At the DFT-LDA level, MoTe2 (molybdenum(IV) telluride) (space group P2_1/m) shows a V/N of 24.8 Å^3/atom. As measured, MoTe2 (P63/mmc) has a volume of 24.96 Å³/atom (diffraction).
According to GGA-PBEsol, ordered InP0.8As0.2 (space group R3m) (remark: doubtful: it includes the strain energy of another functional's geometry) has a ΔE_f of -0.19 eV/atom.
At the GGA-PBE level, neutral V_O (site 5 of 6) in MgZn2O3 (space group P3m1) (36-atom cell) shows an average outward breathing displacement of the defect's nearest neighbours of -0.125 Å and a maximum host-atom displacement of 0.183 Å.
At the PET-OMat-S (machine-learned potential) level, ordered Sn0.5Ge0.5Se0.5S1.5 (space group P1) shows a G_Hill of 8.66 GPa, a polycrystalline Young's modulus (Hill) of 21.35 GPa, a frequency of the highest optical mode at Γ in the computed cell of 366.1 cm^-1 and an E_mix (ref. SnGeS4 and SnGeSe4, both I-4) of 1.727 meV/atom.
At the GGA-PBEsol level, a (110)-cut slab of Cu (copper) (about 9 Å thick, with Pd for the outermost Cu) shows a vacuum work function of 4.89 eV.
At the SCAN level, neutral Li_i in ordered Sn0.5Si0.5O2 (space group Cmmm) (24-atom cell, from the pure elements) (remark: doubtful: it includes the strain energy of another functional's geometry) shows a ΔE_f of 1.25 eV.
At the GGA-PBE level, Sc5InN6 (space group C2/m) (remark: doubtful: it includes the strain energy of another functional's geometry) shows a ΔE_f of -1.54 eV/atom.
At the PET-OMat-S (machine-learned potential) level, the (1 0 0) surface of MnAs (manganese monoarsenide) (space group Pnma) (8.1 Å film) shows an E_surf of 1.59 J/m².
According to MACE-MPA-0 (machine-learned potential), Co3Pd (space group Pmmm) has a ΔE_f of 0.06 eV/atom.
According to PW91, the (1 0 0) surface of ordered Ga0.4Al0.6Sb (space group C2) (14.6 Å film) (remark: doubtful: it includes the strain energy of another functional's geometry) has an E_surf of 0.81 J/m².
At the GGA-PBEsol level, O_C (next to 2 Hf and 4 Ta) in HfTa3C4 (space group Pm-3m) (1 in 16) (remark: doubtful: it includes the strain energy of another functional's geometry) shows an energy of substitution of -3.06 eV.
At the r2SCAN meta-GGA level, CuInSeS (space group Cc) (remark: doubtful: the gap is so narrow that the bands may be inverted) shows an average electron effective mass of 0.06 m₀.